scandium tantalate (Cmc2<sub>1</sub>) (P = 6 GPa) was studied in PBEsol, where its mean atomic volume equals 12.0 Å^3/atom.

Pt (Fm-3m) was studied in r2SCAN, where its mean atomic volume equals 15.3 Å^3/atom. When it is measured, the volume is 15.09 Å³/atom (diffraction).

Within MACE-MPA-0+D3(BJ) (machine-learned potential), NaZnCO<sub>3</sub>F (P-6m2) (P = 6 GPa) is found to have a mean atomic volume of 10.9 Å^3/atom.

Cd<sub>3</sub>HgSeSTe<sub>2</sub> (P3m1) was studied in PBEsol, where its mean atomic volume equals 30.4 Å^3/atom.

19H-silicon carbide (P3m1) (+1.5% isotropic strain within the (0001) plane) was studied in PET-MAD-S 1.6+D3(BJ) (machine-learned potential), where its mean atomic volume equals 10.5 Å^3/atom. As measured, unstrained SiC (P3m1) has a volume of 10.34 Å³/atom (diffraction).

Within PET-MAD-S 1.6 (machine-learned potential), In<sub>3</sub>Ga<sub>5</sub>N<sub>4</sub>As<sub>4</sub> (P3m1) (+0.75% axial strain in the [1-100] direction) is found to have a mean atomic volume of 18.4 Å^3/atom.

thiospinel CuTi2S4 (Fd-3m) (-2% biaxial strain in the (001) plane) was studied in r2SCAN, where its mean atomic volume equals 17.4 Å^3/atom. Experimentally, unstrained CuTi2S4 (Fd-3m) has a volume of 17.89 Å³/atom (293 K, diffraction).

Within SevenNet-l3i5+D3(BJ) (machine-learned potential), β-germanium nitride (+1.5% axial strain in the [0001] direction) is found to have a mean atomic volume of 12.6 Å^3/atom.

Within GFN1-xTB (tight binding), 2H-tungsten diselenide (-2.25% isotropic strain within the (0001) plane) is found to have a mean atomic volume of 18.1 Å^3/atom. Experimentally, unstrained WSe2 (P63/mmc) has a volume of 20.15 Å³/atom (diffraction).

Within SevenNet-l3i5 (machine-learned potential), HfCo<sub>5</sub>NiGe<sub>6</sub> (Cmm2) (+2.25% axial strain in the [100] direction) is found to have a mean atomic volume of 13.4 Å^3/atom.

TiPt3Al8 (C222) was studied in PBEsol, where its mean atomic volume equals 16.5 Å^3/atom.

Within PBE+U, FeZrVO6 (C2/m) is found to have a mean atomic volume of 15.6 Å^3/atom.

SnGeSi4 (C2221) was studied in PBEsol, where its mean atomic volume equals 22.5 Å^3/atom.

Within r2SCAN, CdHgSeTe (R3m) is found to have a mean atomic volume of 32.2 Å^3/atom.

rhodium(III) oxide (R-3c) (+0.5% isotropic strain within the (10-10) plane) was studied in MACE-MPA-0+D3(BJ) (machine-learned potential), where its mean atomic volume equals 10.8 Å^3/atom.

Within MACE-MPA-0 (machine-learned potential), SrPbRu<sub>2</sub>O<sub>6</sub> (I-42m) (-0.5% isotropic strain within the (001) plane) is found to have a mean atomic volume of 12.7 Å^3/atom.

Within LDA, SrPbZr<sub>2</sub>O<sub>6</sub> (Pmm2) is found to have a mean atomic volume of 14.0 Å^3/atom.

Ce3TiO8 (P4/mmm) was studied in PBE, where its mean atomic volume equals 12.6 Å^3/atom.

Within PBE, Al<sub>3</sub>GaBi<sub>4</sub> (P-43m) (+1% isotropic strain within the (001) plane) is found to have a mean atomic volume of 33.8 Å^3/atom.

Within SevenNet-0 (machine-learned potential), Cd<sub>4</sub>HgZnS<sub>6</sub> (Cm) (P = 3 GPa) is found to have a mean atomic volume of 24.1 Å^3/atom.

Ga<sub>7</sub>AlP<sub>2</sub>As<sub>6</sub> (R3) was studied in GFN1-xTB (tight binding), where its mean atomic volume equals 21.4 Å^3/atom.

Within PBE, lithium metatitanate (C2/c) is found to have a mean atomic volume of 8.8 Å^3/atom.

Within MEAM (force field), MnFe5Ni6 (P4/mmm) (-1% biaxial strain in the (001) plane) is found to have a mean atomic volume of 11.4 Å^3/atom.

Ge<sub>5</sub>Si<sub>6</sub>C<sub>5</sub> (Cm) was studied in GFN1-xTB (tight binding), where its mean atomic volume equals 15.6 Å^3/atom.

GeSi<sub>7</sub> (R3m) was studied in MACE-MPA-0 (machine-learned potential), where its mean atomic volume equals 20.8 Å^3/atom.

Within optB88-vdW, rock-salt lanthanum arsenide (+0.5% axial strain in the [110] direction) is found to have a mean atomic volume of 30.0 Å^3/atom. Measurements on unstrained LaAs (Fm-3m) find a volume of 29.09 Å³/atom (diffraction).

Within EAM (force field), NiAgCo<sub>2</sub> (P4mm) is found to have a mean atomic volume of 12.8 Å^3/atom.

Cu<sub>2</sub>BC<sub>2</sub> (I4/mmm) was studied in SevenNet-l3i5 (machine-learned potential) (remark: doubtful: it relaxed to a cell whose proportions differ from the given one's by over 8%), where its mean atomic volume equals 9.8 Å^3/atom.

Within r2SCAN+D3(BJ), VReSTe<sub>3</sub> (P3m1) is found to have a mean atomic volume of 22.8 Å^3/atom.

NbMo<sub>7</sub> (Im-3m) was studied in MACE-MPA-0 (machine-learned potential), where its mean atomic volume equals 16.0 Å^3/atom.

Within rev-vdW-DF2, In2TeO3 (Pma2) is found to have a mean atomic volume of 21.4 Å^3/atom.

ZnHgSeTe (Pmm2) was studied in PBE, where its mean atomic volume equals 30.0 Å^3/atom.